DFT results

AlIn4GaTe3Se3, sheet, +0.75% biaxial strain in its plane | PBEsol (remark: doubtful) | hole effective mass (harmonic mean over directions) 3.092 mₑ
CaHfCd6 (space group P4/mmm, #123), +0.8% strain applied along the [100] axis | PBEsol | theoretical E_gap 0.00 eV
W5MoN6 (space group Imm2), +1.5% biaxial strain in the (001) plane | r²SCAN | length of lattice vector a 2.897 Å | cell length b 17.68 Å | c-axis length 4.965 Å | crystal density 14.35 g/cc | average nearest-neighbor distance 2.158 Å | distance from molybdenum to the closest atom in its first coordination shell 2.240 Å
WMo3Se2Te6 (space group P3m1), -3% uniaxial strain along [1-100] | rev-vdW-DF2 | strain energy 9.572 meV/atom | uniaxial stress (tension positive) -4.259 GPa
quartz (silica) (space group P3121, #152), (0001) biaxial strain, ε = +1.2% | HSE06@PBE | theoretical lowest direct bandgap 7.916 eV [measured: unstrained SiO2 (P42/mnm): optical gap = 8.75 eV (single crystal, 290 K, optical absorption threshold)]
CoTaSe2Te2 (space group P-6m2) | rVV10 | heat of formation -0.36 eV/atom
TaNbO5 (space group Pm) | HSE06@PBE | theoretical E_gap 3.64 eV
GeSi5 (space group P3m1, #156), -1% strain applied along the [0001] axis | GFN1-xTB (tight binding) | hole effective mass (harmonic mean over directions) 0.291 mₑ | strain energy 0.970 meV/atom | uniaxial stress (tension positive) -1.383 GPa
TiSn2SiO8 (space group P3m1, #156), at 3 gigapascals | rigid-ion Morse (force field) | volume per atom 23.5 A^3/atom
chalcopyrite magnesium silicon nitride | GW (G0W0 from PBE) | theoretical lowest direct bandgap 5.080 eV [measured: MgSiN2 (Pna21): smallest direct gap = 6.35 eV (film, optical transmittance)]
ZnSiPAs (space group R3m, #160) | PET-MAD-S 1.6 (machine-learned potential) | min. optical phonon freq. at Γ (imag. as negative) 78.65 cm⁻¹
litharge (lead(II) oxide) | LDA (remark: without LO-TO splitting) | maximum zone-center phonon frequency (no LO-TO splitting) 434 cm⁻¹
ordered Hg0.5Zn0.5Se0.25S0.25Te0.5 (space group P3m1, #156), -1.5% strain applied along the [0001] axis | Stillinger-Weber (force field) | strain energy 1.354 meV/atom | uniaxial stress (tension positive) -1.045 GPa
rhombohedral perovskite lanthanum gallate, (0001) biaxial strain, ε = +1.5% | PBEsol | theoretical E_gap 3.41 eV [measured: unstrained LaGaO3 (orthorhombic perovskite, Pnma): band gap = 4.4 eV]
Sr2GaMnO5F (space group Pmmm, #47) | PBE (remark: not the ground state) | magnetic moment per atom 0.30 μB/atom
ordered Sc0.75Al0.25N (space group P-43m, #215), uniaxially strained by +1.5% along [110], zero transverse strain | PBEsol | theoretical lowest direct bandgap 2.415 eV
AgCu3Ni2Sn2 (space group Amm2, #38), (010) biaxial strain, ε = -3% | r²SCAN | density of states within about 0.2 eV of the Fermi energy 0.425 states/eV per atom
lonsdaleite-type tin | PET-OMat-S (machine-learned potential) (remark: without LO-TO splitting) | maximum zone-center phonon frequency (no LO-TO splitting) 180 cm⁻¹ [measured: Sn (β-Sn, I41/amd): highest zone-centre phonon = 126.6 cm⁻¹ (Γ5 mode, zero-pressure value of fit to pressure data, Raman spectroscopy)]
PbSnO2S (space group P4/mmm, #123) | PBE (remark: without LO-TO splitting) | maximum zone-center phonon frequency (no LO-TO splitting) 587 cm⁻¹
Ag2PbGeSe4 (space group I-4, #82) | MACE-MPA-0 (machine-learned potential) (remark: without LO-TO splitting) | maximum zone-center phonon frequency (no LO-TO splitting) 212 cm⁻¹
α-MoO3 (space group Pnma) | rVV10 | bulk modulus K 57 GPa
Hg2SSe (space group P3m1), +2% uniaxial strain along [0001], other dimensions held | r²SCAN | min. optical phonon freq. at Γ (imag. as negative) 21.00 cm⁻¹
Si4C3Ge (space group Cm, #8), sheared by +3.6% between the [100] and [010] axes | PBE | average nearest-neighbor distance 1.967 Å | distance from germanium to the closest atom in its first coordination shell 2.247 Å | longest Ge–X distance (X = first-shell neighbor) 2.264 Å
Ag2In2Bi (space group Cm, #8) | PBEsol | crystal density 9.629 g/cc | average nearest-neighbor distance 2.984 Å | length of lattice vector a 9.864 Å | cell length b 4.455 Å | c-axis length 6.878 Å | β angle of the conventional unit cell 131.7 deg
NaI (sodium iodide) (space group Fm-3m, #225) | LDA | theoretical E_gap 3.62 eV [measured: band gap = 5.9 eV]
SrPbNb2O6 (space group P4/mmm), +2% uniaxial strain along [001], other dimensions held | PBEsol | density of states within about 0.2 eV of the Fermi energy 0.311 states/eV per atom
SnSi2O6 (space group C222) | r2SCAN+rVV10 | volume per atom 16.0 A^3/atom
Ga4TeSeS2, sheet | PBEsol+D3(BJ) (remark: doubtful) | IP 5.39 eV
ordered In0.75Al0.25P0.875As0.125 (space group P3m1, #156) | PBEsol+D3(BJ) | theoretical E_gap 0.88 eV
S (space group P3221) | PBE+D3(BJ) | hole effective mass (harmonic mean over directions) 0.816 mₑ
cubic perovskite magnesium titanate | rigid-ion Morse (force field) (remark: without LO-TO splitting) | maximum zone-center phonon frequency (no LO-TO splitting) 788 cm⁻¹ [measured: MgTiO3 (R-3): highest zone-centre phonon = 714 cm⁻¹ (powder, 293 K, Raman spectroscopy)]
TiP (space group P63/mmc) | MACE-MPA-0 (machine-learned potential) | heat of formation -1.13 eV/atom [measured: formation enthalpy = -283 kJ/mol (hexagonal, 298 K)]